Computed values

HSE06 hybrid DFT run on Mo3Te2SSe3 in Cm, No. 8 (remark: doubtful: it includes the strain energy of another functional's geometry) finished: ΔE_mix vs. Cm MoSSe and Cm MoTeSe = 1.313 meV per atom
rVV10 run on SO2 in P212121, No. 19 (remark: doubtful: two programs disagree under rVV10) finished: volume = 17.0 Å³ per atom [experiment: SO2 (Aea2): volume 18.45 Å³/atom (143 K, diffraction)]
HSE06 hybrid DFT run on MgAuSb in F-43m, No. 216 (remark: doubtful) finished: density of states N(E) averaged over approximately E_F ± 0.4 eV = 0.119 states/eV per atom
r2SCAN+rVV10 run on Ca2HfSnO6 in C2/m finished: volume = 12.6 Å³ per atom
WC run on Na2SrPbCl6 in R3, No. 146 finished: electron effective mass = 1.30 m_e
r2SCAN+D3(BJ)-ATM run on CuAl2O4 spinel (remark: doubtful: the cell's symmetry or starting geometry may have kept it from a lower structure) finished: volume = 9.3 Å³ per atom [experiment: volume 9.33 Å³/atom (diffraction)]
RPA@r2SCAN run on IrPt2 in P-3m1, No. 164 finished: E_f = 0.06 eV atom⁻¹
MACE-MPA-0 (machine-learned potential) run on WRh2Cu in I4/mmm, No. 139 finished: bulk modulus B = 264 GPa
PET-OMAD-S (machine-learned potential) run on Pd5PtAg2 in P2/m, No. 10 finished: bulk modulus B = 174 GPa
rVV10 run on TiPt2Se4Te2 in P-3m1, No. 164 (remark: without LO-TO splitting) finished: top zone-centre optical mode = 248 cm^-1
GGA-PBEsol run on 2H-YCuO2, -1% biaxial strain in the (0001) plane finished: strain-induced change in total energy = 1.868 meV per atom, average in-plane stress (tensile positive) = -2.011 GPa
MACE-MPA-0 (machine-learned potential) run on NbW4 in I4/m, No. 87 finished: volume = 16.4 Å³ per atom
DD-RSH-CAM run on Sr2Sb2O2S3 in C2/m, No. 12, +1.2% biaxial strain in the (001) plane finished: calculated E_g = 1.71 eV [experiment: unstrained Sr2Sb2O2S3 (P21/c): band gap 2.44 eV (powder, diffuse reflectance)]
HSE06+D3 run on Te2Se in P63mc, No. 186, +3% uniaxial strain along [1-100] finished: volume = 30.2 Å³ per atom
r2SCAN+D3(BJ)-ATM run on GaPO2Se2 in P1, No. 1 (remark: doubtful) finished: electron effective mass = 0.46 m_e
WC run on YZnNiGe2 in I-4m2 finished: density of states N(E) averaged over approximately E_F ± 0.2 eV = 0.231 states/eV per atom
r2SCAN meta-GGA run on K3H2Br in P-3m1, No. 164 finished: volume = 27.4 Å³ per atom
DFT-LDA run on HfRuIrAl in F-43m, No. 216 (remark: without LO-TO splitting) finished: top zone-centre optical mode = 288 cm^-1
GGA-PBEsol run on MnRuP4 in P2/m finished: magnetic moment = 0.16 Bohr magnetons per atom
SevenNet-l3i5 (machine-learned potential) run on VFeCoGe in F-43m, No. 216 (remark: without LO-TO splitting) finished: top zone-centre optical mode = 202 cm^-1
SevenNet-0 (machine-learned potential) run on FeRu3Al4 in P4/mmm, No. 123, on the lattice of FeNi3Al4 (remark: without LO-TO splitting) finished: top zone-centre optical mode = 382 cm^-1
DFT-LDA run on V3Cu in Pm-3n, No. 223 (remark: doubtful) finished: volume = 12.2 Å³ per atom
DFT-LDA run on LaIn2BiTe4 in P2/m, No. 10, +3.6% biaxial strain in the (001) plane finished: calculated E_g = 0.00 eV
MS-PBEl run on HfTeH2 in R3m, No. 160 finished: calculated E_g = 0.49 eV
r2SCAN meta-GGA run on BaPbF6 in R-3, +2.25% shear strain between [1-100] and [0001] finished: static dielectric constant = 9.7
HSE06 hybrid DFT run on LiLuZn in P-62m, No. 189 finished: calculated E_g = 0.00 eV
rev-vdW-DF2 run on Sn3Ge3Se2Te4 in Cm, No. 8, at 4.5 GPa finished: calculated E_g^dir = 0.207 eV
r2SCAN meta-GGA run on In2LuAlSe6 in R3 finished: directionally averaged hole effective mass (harmonic mean) = 0.781 m_e, highest Gamma-point phonon wavenumber of the calculated cell = 259.5 cm^-1
RPA@r2SCAN run on TlNbO3 in P4mm, No. 99 finished: E_f = -2.19 eV atom⁻¹
PET-OMAD-S (machine-learned potential) run on Ba4Te3O in Pm-3m, No. 221 (remark: doubtful: the cell and its end members may not have kept one structure) finished: ΔE_mix vs. Fm-3m BaO and Fm-3m BaTe = 311.0 meV per atom
r2SCAN meta-GGA run on TiGeO4 in Pmma, 2 + 2 superlattice finished: directionally averaged lattice thermal conductivity κ_L at room temperature = 15.14 W/mK, average κ_L at room temperature (isotopically pure) = 15.35 W/mK
r2SCAN meta-GGA run on TiMo2Pt in P42/mmc, No. 131 finished: a-axis length = 4.993 Å, c lattice constant = 4.994 Å, mass density = 11.60 g cm⁻³, average nearest-neighbor distance = 2.558 Å